Simulation summary

CaMg2Al2Se6 [P1] was studied in GGA-PBEsol, where its volume equals 27.6 Å³ per atom.
Within PET-MAD-S 1.6 (machine-learned potential), ordered Sr3As0.5P1.5 [Cm] (remark: doubtful: it relaxed to a cell whose proportions differ from the given one's by over 8%) is found to have a volume of 31.8 Å³ per atom.
Within r²SCAN, PbMgSSe [R3m] is found to have a volume of 23.5 Å³ per atom.
MoPd4 [R-3m] was studied in MACE-MPA-0 (machine-learned potential), where its volume equals 15.4 Å³ per atom.
Within r²SCAN, Li2HfWO6 [R-3] is found to have a volume of 10.7 Å³ per atom.
Ti6Nb2VZn3 [Cmmm] ((001)-plane biaxial strain: -1.2%) was studied in r2SCAN+SOC, where its volume equals 15.9 Å³ per atom.
Within r2SCAN+D3(BJ), ordered Sn2Se0.5S2.5 [Pm] is found to have a volume of 23.6 Å³ per atom.
Within r²SCAN, ordered Mg0.5Zn0.5S0.5Se0.5 [Cc] is found to have a volume of 22.7 Å³ per atom.
ordered Zr1.5Ti0.5PTe2 [Pm] was studied in rev-vdW-DF2, where its volume equals 24.6 Å³ per atom.
PtTe5 [P2/m] was studied in HSEsol, where its volume equals 28.4 Å³ per atom.
Within HISS, silicon dioxide [C2] is found to have a volume of 15.7 Å³ per atom. Experiment gives SiO2 (P3121) a volume of 12.58 Å³/atom (diffraction).
Within PBEsol+D3(BJ), beta-gallium(II) selenide is found to have a volume of 23.0 Å³ per atom. In experiments on GaSe (P63/mmc), the volume is 24.24 Å³/atom (diffraction).